compound  space group  case  functional  remark  result  experiment
ZnCuMo2O8  P-1  at 8 GPa  DFT (r2SCAN)  -  largest spin moment on one atom 0.650 μB  -
C6H18Cr2N12  R-3, no. 148  +0.8% uniaxial strain along [1-100]  DFT (r2SCAN)  -  largest spin moment on one atom 2.699 μB  -
CsK2MnO4  I-42m, no. 121  -  mBJ  -  largest spin moment on one atom 1.392 μB  -
Sc3Zr3MnSb2  P-62m, no. 189  at 3 GPa  vdW-DF2  doubtful: the result may owe much to the strain of another method's geometry  largest spin moment on one atom 0.001 μB  -
HfVSn2S8  P3m1, no. 156  spins ferromagnetic  HSE06+D3(BJ)  -  largest spin moment on one atom 1.145 μB  -
Na3SbCo2O6  C2/m  spins parallel  AM05  -  largest spin moment on one atom 2.495 μB  Na3SbCo2O6 (C2/m): ordered moment = 1.79 μB (for Co, 1.5 K, neutron powder diffraction)
Gd2MoO6  I-42m  -  hybrid DFT (HSE06)  -  largest spin moment on one atom 6.846 μB  -
CaFeOS  Cmc2_1, no. 36  -  DFT (r2SCAN)  -  largest spin moment on one atom 3.380 μB  -
MnNF  Pmn21  at 8 GPa  DFT (r2SCAN)  -  largest spin moment on one atom 2.474 μB  -
ludlockite PbFe4As10O22  -  -1% biaxial strain in the (001) plane  r2SCAN+rVV10  not the ground state  largest spin moment on one atom 4.083 μB  -
MgCdCoAs2O8  P1  +1.6% biaxial strain in the (001) plane  r2SCANh  -  largest spin moment on one atom 2.737 μB  -
Rb4MoS4  P-43m, no. 215  +1.2% shear strain between [110] and [001]  rSCAN  -  largest spin moment on one atom 1.180 μB  -
FeGe2F6  P-1, no. 2  -2% biaxial strain in the (001) plane  rev-vdW-DF2  -  largest spin moment on one atom 3.645 μB; energy relative to the unstrained cell 2.225 meV/atom; mean in-plane stress, positive in tension -0.843 GPa  -
Ti3MoSe6  R-3, no. 148  on the lattice of Zr3MoSe6  hybrid DFT (HSE06)  doubtful  largest spin moment on one atom 2.257 μB  -
UO2Br  Cmcm, no. 63  +2.4% uniaxial strain along [100]  HSE06+D3(BJ)  -  largest spin moment on one atom 0.864 μB; energy relative to the unstrained cell 13.89 meV/atom; uniaxial stress, positive in tension 9.019 GPa  -
YRuO3  Pnma  -  hybrid DFT (HSE06)  -  largest spin moment on one atom 0.818 μB  ordered moment = 0.33 μB (for Ru, 1.7 K, neutron powder diffraction)
UFeS3  Cmcm  -  hybrid DFT (HSE06)  -  largest spin moment on one atom 1.825 μB  -
CsMnSb  P4/nmm  on the lattice of RbMnSb  DFT-PBEsol  -  largest spin moment on one atom 3.732 μB; magnetocrystalline anisotropy (positive for an easy axis) 0.148 meV/atom; magnetocrystalline anisotropy per volume (positive for an easy axis) 0.796 MJ/m³; orbital moment of the most magnetic element 0.045 μB  unstrained CsMnSb (P4/nmm): ordered moment = 4.31 μB (for Mn, at 10 K, by neutron diffraction)
Mn3ZnSeTe3  P3m1, no. 156  on the lattice of Cd3ZnSeTe3  DFT (r2SCAN)  -  largest spin moment on one atom 4.525 μB; median energy of the optical transitions 4.761 eV  -
MnTiF6  P-1  -3% biaxial strain in the (010) plane  DFT-PBEsol  -  largest spin moment on one atom 4.247 μB  -
Li2MnSiSe4  I-42m  +0.75% biaxial strain in the (001) plane  DFT (r2SCAN)  -  largest spin moment on one atom 4.414 μB; energy relative to the unstrained cell 0.496 meV/atom; mean in-plane stress, positive in tension 0.471 GPa  -
Cu2GaVS4  I-4, no. 82  -  WC  -  largest spin moment on one atom 1.877 μB  -
Mn3Sn2S2  R-3m  -  GAM  -  largest spin moment on one atom 2.501 μB  -
Li2BaCrO4  I-42m  spins parallel  DFT-PBEsol  -  largest spin moment on one atom 1.436 μB  -
Cs4IrS4  C2/m, no. 12  +3% uniaxial strain along [100]  DFT-PBEsol  not the ground state  largest spin moment on one atom 1.234 μB; energy relative to the unstrained cell 1.495 meV/atom; uniaxial stress, positive in tension 0.453 GPa  -
CuAs2O6  P-1, no. 2  -  hybrid DFT (HSE06)  -  largest spin moment on one atom 0.717 μB  -
MgMnW2O8  P2, no. 3  spins up-up-down  DFT (r2SCAN)  -  largest spin moment on one atom 4.057 μB; energy relative to the parallel start -8.255 meV per Mn atom  -
Sr2FeCuO4  C2/m  -  DFT (r2SCAN)  -  largest spin moment on one atom 2.572 μB  -
Ag2CoSiTe4  I-42m, no. 121  +1.6% biaxial strain in the (001) plane  mBEEF  -  largest spin moment on one atom 2.312 μB  -
MoBr4  C2/m, no. 12  -  hybrid DFT (HSE06)  -  largest spin moment on one atom 0.960 μB  -
RbCuCoTe2  I-4m2, no. 119  on the lattice of RbCuMnTe2  hybrid DFT (HSE06)  -  largest spin moment on one atom 2.527 μB  -
PuF3  P6_3/mmc, no. 194  +2.4% uniaxial strain along [11-20]  DFT (LDA)  -  largest spin moment on one atom 4.695 μB  -